Computed values

## DyPtSi₃ (I4mm, No. 107)
LDA+U results
density of electronic states g(E) within roughly 0.2 eV on either side of the Fermi level: 1.130 states/eV per atom
spin polarisation near the Fermi level: -75.95 %
maximum local spin moment: 4.282 μB

## Al
r2SCAN+SOC results
density of electronic states g(E) within roughly 0.2 eV on either side of the Fermi level: 0.353 states/eV per atom
mean Fermi speed: 15.32 10⁵ m/s
isotropically averaged Drude plasma energy: 12.36 eV
⟨ρλ⟩ (orientational average): 5.311 10⁻¹⁶ Ω m²
observed: plasma energy = 14.8 eV, product of resistivity and mean free path = 7.6 10⁻¹⁶ Ω m² (single crystal, by Fuchs' model, residual resistivity against thickness)

## LaAu₄In₂ (I4/mmm, No. 139)
DFT-HSE06 results
density of electronic states g(E) within roughly 0.2 eV on either side of the Fermi level: 0.253 states/eV per atom

## C54 TiSi₂ (Fddd, No. 70)
DFT-r2SCAN results
density of electronic states g(E) within roughly 0.2 eV on either side of the Fermi level: 0.344 states/eV per atom

## YAgCuIn (F-43m, No. 216), constrained to the ScAgCuIn lattice
HISS+SOC results
density of electronic states g(E) within roughly 0.2 eV on either side of the Fermi level: 0.222 states/eV per atom
mean Fermi speed: 9.409 10⁵ m/s

## W (Pm-3n, No. 223), ε_biax = +1.5% in the (001) plane
DFT-HSE06 results
density of electronic states g(E) within roughly 0.2 eV on either side of the Fermi level: 0.261 states/eV per atom
E_strain: 15.67 meV atom⁻¹
mean in-plane normal stress in the tension-positive convention: 10.18 GPa

## Ta₃C₂ (P-3m1, No. 164)
rev-vdW-DF2 results
density of electronic states g(E) within roughly 0.2 eV on either side of the Fermi level: 0.556 states/eV per atom

## BaCa2MgO (P4/mmm)
DFT-r2SCAN results
density of electronic states g(E) within roughly 0.2 eV on either side of the Fermi level: 0.489 states/eV per atom
Hill-averaged shear modulus G_H: 22.86 GPa
aggregate Young's modulus Y (VRH): 56.48 GPa
elastic stiffness constant C11: 57.61 GPa
elastic stiffness constant C12: 35.16 GPa
elastic stiffness constant C13: 17.93 GPa

## ScPtZn (Cmcm)
DFT-HSE06 results
density of electronic states g(E) within roughly 0.2 eV on either side of the Fermi level: 0.392 states/eV per atom

## YTiHfIr₂ (I-4m2, No. 119)
r2SCAN+D3(BJ)-ATM results
density of electronic states g(E) within roughly 0.2 eV on either side of the Fermi level: 0.867 states/eV per atom

## YScSb (P4/nmm)
DFT-r2SCAN results
density of electronic states g(E) within roughly 0.2 eV on either side of the Fermi level: 0.817 states/eV per atom
isotropically averaged Drude plasma energy: 2.759 eV
intraband plasma frequency ω_p (E ∥ ab): 3.220 eV
Drude plasma frequency for light polarized along c: 1.447 eV
⟨ρλ⟩ (orientational average): 20.84 10⁻¹⁶ Ω m²
basal-plane resistivity scaling figure of merit (ρ_0λ): 15.53 10⁻¹⁶ Ω m²

## Ni₂PdIn (P4/mmm, No. 123), constrained to the Ni₂AuIn lattice
SCAN results
density of electronic states g(E) within roughly 0.2 eV on either side of the Fermi level: 0.688 states/eV per atom
spin polarisation near the Fermi level: -57.42 %
maximum local spin moment: 0.451 μB

## CaZnSn (P6₃/mmc, No. 194)
optB88-vdW results
density of electronic states g(E) within roughly 0.2 eV on either side of the Fermi level: 0.202 states/eV per atom

## VCrNi₈ (P4/m, No. 83)
DFT (LDA) results
remark: doubtful: the average over energy may be far from the value at the Fermi level itself, and can even change the other way
density of electronic states g(E) within roughly 0.2 eV on either side of the Fermi level: 1.239 states/eV per atom

## In₂AgSn₂ (P-3m1, No. 164)
DFT-HSE06 results
density of electronic states g(E) within roughly 0.2 eV on either side of the Fermi level: 0.304 states/eV per atom

## LaAl₂B₂ (P-3m1, No. 164)
DFT-r2SCAN results
density of electronic states g(E) within roughly 0.2 eV on either side of the Fermi level: 0.467 states/eV per atom
isotropically averaged Drude plasma energy: 4.562 eV
intraband plasma frequency ω_p (E ∥ ab): 4.523 eV
Drude plasma frequency for light polarized along c: 4.638 eV
⟨ρλ⟩ (orientational average): 13.41 10⁻¹⁶ Ω m²
basal-plane resistivity scaling figure of merit (ρ_0λ): 13.46 10⁻¹⁶ Ω m²

## CdCu₂Zn₄ (I4/mmm, No. 139)
DFT-r2SCAN results
remark: doubtful: the k-mesh, or the interpolation on it, may be too coarse
density of electronic states g(E) within roughly 0.2 eV on either side of the Fermi level: 0.280 states/eV per atom

## ScZr₂ (I4/mmm, No. 139)
DFT-HSE06 results
density of electronic states g(E) within roughly 0.2 eV on either side of the Fermi level: 1.292 states/eV per atom

## RhAu (I4₁/amd, No. 141)
DFT-r2SCAN results
density of electronic states g(E) within roughly 0.2 eV on either side of the Fermi level: 0.720 states/eV per atom
mean Fermi speed: 4.384 10⁵ m/s
spin polarisation near the Fermi level: -52.72 %
maximum local spin moment: 1.048 μB

## VS (Pnma)
HISS results
density of electronic states g(E) within roughly 0.2 eV on either side of the Fermi level: 0.341 states/eV per atom

## Cu₂HgSnSTe₃ (Cm, No. 8), under 3 GPa
optB88-vdW results
density of electronic states g(E) within roughly 0.2 eV on either side of the Fermi level: 0.071 states/eV per atom

## NiAs-type SnCu (P63/mmc), +1.5% shear strain between [0001] and [11-20]
optB88-vdW results
density of electronic states g(E) within roughly 0.2 eV on either side of the Fermi level: 0.354 states/eV per atom
mean Fermi speed: 11.42 10⁵ m/s
E_strain: 0.360 meV atom⁻¹
shearing stress (τ): 0.449 GPa

## YCuP (P-6m2, No. 187)
DFT-r2SCAN results
density of electronic states g(E) within roughly 0.2 eV on either side of the Fermi level: 0.425 states/eV per atom
mean Fermi speed: 4.737 10⁵ m/s
isotropically averaged Drude plasma energy: 3.916 eV
intraband plasma frequency ω_p (E ∥ ab): 3.994 eV
Drude plasma frequency for light polarized along c: 3.753 eV
⟨ρλ⟩ (orientational average): 16.33 10⁻¹⁶ Ω m²

## SnSiGe₂ (Fmm2, No. 42), ε_biax = +3% in the (010) plane
DFT-PBEsol results
density of electronic states g(E) within roughly 0.2 eV on either side of the Fermi level: 0.087 states/eV per atom
E_strain: 13.35 meV atom⁻¹
mean in-plane normal stress in the tension-positive convention: 2.719 GPa